Calculated properties

ordered Hf0.5Ti0.5Si (P21/m), (010) surface, 5.5 Å slab by PBE -> vacuum work function 3.98 eV
CoNiGeSi (Pmc21), (010) surface, 5.9 Å slab by AM05 -> vacuum work function 3.93 eV
graphite (C) (P63/mmc), sheet, 2 monolayers by MS2 (remark: doubtful) -> vacuum work function 4.08 eV; vs experimental value: C (graphene, P63/mmc): work function = 4.6 eV (monolayer)
B20 NiSi, (001) surface, 8.9 Å slab by LDA -> vacuum work function 4.84 eV; vs experimental value: NiSi (Pnma): work function = 4.82 eV
Ti2CTe2 (I4/mmm), sheet, 2 monolayers by r2SCAN+rVV10 -> vacuum work function 4.65 eV
Sm (R-3m), (0001) surface, 6.1 Å slab by PBE -> vacuum work function 2.89 eV; vs experimental value: Sm (rhombohedral, R-3m): work function = 2.7 eV
2H-TaS2 (P63/mmc), sheet, 2 monolayers by optB88-vdW -> vacuum work function 6.20 eV; vs experimental value: TaS2 (P63/mmc): work function = 5.6 eV
Ni2Cu3 (Immm), (001) surface, 12.4 Å slab by vdW-DF-C09 -> vacuum work function 4.76 eV